compound, space group, system, functional, remark, result, measured
VMoO5, P4/n, +3.6% shear strain between [001] and [110], DFT-PBEsol, "doubtful: the cells may differ in a second way, such as a distortion that only some of them made, so their differences needn't come from the stated change", average DOS within approximately ±0.4 eV of the Fermi level 0.251 states/eV per atom; DOS spin polarization near EF 22.95 %; largest atomic spin magnetic moment 0.537 μ_B, "unstrained VMoO5 (P4/n): ordered moment 0.41 μB (for V, 2 K, neutron powder diffraction)"
Hf2Ta3WC6, "Cm, no. 8", -, DFT-PBE, -, average DOS within approximately ±0.4 eV of the Fermi level 0.316 states/eV per atom, -
palladium diselenide (PdSe2), "Pa-3, no. 205", -, r2SCAN+rVV10, -, average DOS within approximately ±0.4 eV of the Fermi level 0.548 states/eV per atom, -
4H-barium ruthenate, -, +2% isotropic strain within the (0001) plane, DFT-PBEsol, doubtful, average DOS within approximately ±0.4 eV of the Fermi level 0.609 states/eV per atom; ΔE vs. the undeformed cell 8.003 meV per atom, -
ordered NbW0.5Mo0.5S4, "P3m1, no. 156", -, PBE+D3(BJ), doubtful, average DOS within approximately ±0.4 eV of the Fermi level 0.349 states/eV per atom, -
Ta3AlC2, "P63/mmc, no. 194", -, revPBE+SOC, -, average DOS within approximately ±0.4 eV of the Fermi level 0.206 states/eV per atom, -
Pt6CoNiSi8, "Cm, no. 8", +1% isotropic strain within the (001) plane, DFT-PBEsol, -, average DOS within approximately ±0.4 eV of the Fermi level 0.265 states/eV per atom; ΔE vs. the undeformed cell 2.681 meV per atom; average in-plane stress (tensile positive) 3.018 GPa, -
Pb3Ge13, P3m1, at 4 GPa, SCAN, -, average DOS within approximately ±0.4 eV of the Fermi level 0.153 states/eV per atom, -